Calculated properties

Formula, Space group, Case, Theory, Result, expt.
rhombohedral GeC, R3̄m, "+2.4% uniaxial strain along [0001], other dimensions held", GLLB-SC, hole mass (harmonic mean over directions) 0.278 m_e, -
cubic La₄P₃Te, Pm3̄m, -, PET-OMAD-S (machine-learned potential), transverse speed of sound in a polycrystal 1.886 km/s; elastic Debye temperature 207.6 K, -
hexagonal WC, P-6m2, -, PET-OMAD-S (machine-learned potential), bulk modulus 369 GPa, bulk modulus = 384 GPa (multi-anvil XRD equation of state)
cubic Hf₄Ni₄SnGe₃, P4̄3m, -, PBEsol, hole mass (harmonic mean over directions) 0.527 m_e; shear modulus (Hill average) 88.56 GPa; Young's modulus (Hill average) 222.8 GPa; highest zone-centre vibration of the computed cell 265.8 cm⁻¹; energy of mixing from HfNiSn and HfNiGe in the F-43m structure 20.61 meV/atom; Poisson's ratio (Hill average) 0.258, -